First-principles data

Calculations on Sc4GaB3O12 in P-1 with DD-RSH-CAM yield a calculated smallest direct gap of 6.744 eV. As measured, unstrained YPtSb (F-43m) has a band gap of 0.16 eV (high-temperature resistivity). With HSE, we obtain for YPtSb in F-43m (-1.5% uniaxial deformation along [111]) a calculated smallest direct gap of 0.747 eV. With HISS, we obtain for RhGaS in Pmn2_1 (under uniaxial strain of +2% in the [010] direction, other dimensions fixed) a calculated smallest direct gap of 1.190 eV, an energy relative to the unstrained cell of 5.303 meV/atom and a uniaxial stress, positive in tension of 5.245 GPa. Calculations on Cs2PbCl2At2 in I4/mmm (+1% uniaxial strain along [110]) with GGA-PBEsol yield a calculated smallest direct gap of 2.140 eV. Calculations on Cu3TaS3Se in R3m (in the Cu3VS3Se lattice) with GW (G0W0 from r²SCAN) yield a calculated smallest direct gap of 2.886 eV. Calculations on Zn2NF in I41/amd with LDA yield a calculated smallest direct gap of 0.595 eV. With HSE, we obtain for AlB4N5 in I-4m2 (+1% uniaxial deformation along [110]) a calculated smallest direct gap of 5.038 eV. Experimentally, unstrained C (diamond, Fd-3m) has a smallest direct gap of 7.02 eV (single crystal, 295 K, reflectance). With HSE, we obtain for C in Fd-3m (+2.4% biaxial strain in the (110) plane) a calculated smallest direct gap of 6.320 eV.